Si3C5 in Cm; LDA; volume 11.1 Å³ per atom
ordered Cd0.6Zn0.4Se in R3m, +1% (11-20) biaxial strain; PBEsol; hole mass (harmonic mean over directions) 0.170 m_e; energy relative to the unstrained cell 1.277 meV/atom; mean in-plane stress, positive in tension 0.920 GPa
MnRuAs in P-62m, -1% (0001) biaxial strain; PBE; lattice constant a 6.456 Å; lattice constant c 3.656 Å; density 8.718 g/cm³; mean distance to the nearest neighbour 2.503 Å; shortest distance from Ru to its first shell of neighbours 2.436 Å; longest distance from Ru to its first shell of neighbours 2.469 Å [experiment: unstrained MnRuAs (P-62m): a = 6.518, c = 3.619 Å]
KI in Fm-3m, at 1.5 GPa; r2SCAN+D3(BJ); mean electron mass 0.32 electron masses [experiment: KI (rock salt, Fm-3m) at ambient pressure: electron mass 0.54 m_e (polaron mass)]
Ag6InAuS4 in R-3; PBE; hole mass (harmonic mean over directions) 1.506 m_e
VFeNi6 in Fm-3m; PBEsol; volume 10.7 Å³ per atom
CuInS2 (copper indium disulfide) in R3m; PBEsol; energy relative to the I-42d structure 61.54 meV/atom
W3S5Se in Cm, +3% biaxial strain in the (001) plane; GFN1-xTB (tight binding); volume 18.0 Å³ per atom
ordered Mo0.5W0.5Te2 in P-6m2; LDA (remark: doubtful); hole mass (harmonic mean over directions) 1.433 m_e
RuCoIr in I4mm; PET-OMat-S (machine-learned potential); bulk modulus 247 GPa
Fe3PdNi2 in C2/m, +2% biaxial strain in the (001) plane; PBEsol; net moment 1.60 μB per atom
Au3Ga3Se5Te in Cm; PBE+D3(BJ); energy of formation -0.13 eV per atom
TaSiGe2 in R3m; WC; density of states within about 0.2 eV of the Fermi level 0.651 states/eV per atom; mean Fermi velocity 2.897 10⁵ m/s
Cr2Nb4Ge5 in Ibam; PBE; volume 15.7 Å³ per atom
VMoN2 in P6_3/mmc, same cell size and shape as MnMoN2; LDA; mean distance to the nearest neighbour 2.058 Å; mean distance from the V site to its 6 nearest neighbours 2.044 Å
PbSrHf2O6 in P4/mmm, under an applied pressure of 12 GPa; rVV10; computed smallest direct gap 3.497 eV
ordered Hf0.75Ti0.25O2 in C222; LDA+U (remark: doubtful); hole mass (harmonic mean over directions) 2.886 m_e
BiFeO3 (bismuth iron oxide) in R3c, +1% (0001) biaxial strain; PBEsol (remark: not the ground state); strain normal to the (0001) plane -0.888 %
anatase hafnium(IV) oxide; PBEsol; energy of formation -3.65 eV per atom [experiment: HfO2 (phase not stated): formation enthalpy -1113 kJ/mol (298 K)]
TiO2 (titanium(IV) oxide) in P4_2/mnm, same cell size and shape as VO2; LDA; mean distance to the nearest neighbour 1.873 Å; mean distance from the Ti site to its 6 nearest neighbours 1.889 Å
MoCrB8 in C2/m, +1.6% uniaxial deformation along [010], cell otherwise fixed; PBEsol; computed band gap 0.00 eV
Hf2ZrS6 in R-3, +1.5% (0001) biaxial strain; PBE; computed band gap 0.90 eV
Li2PBiO6 in R3; r2SCAN+rVV10; computed smallest direct gap 2.040 eV
Ta4Mo2RuCo in R-3m; r2SCAN; density of states within about 0.2 eV of the Fermi level 0.335 states/eV per atom; spin polarisation near the Fermi level 42.54 %; largest spin moment on one atom 1.481 μB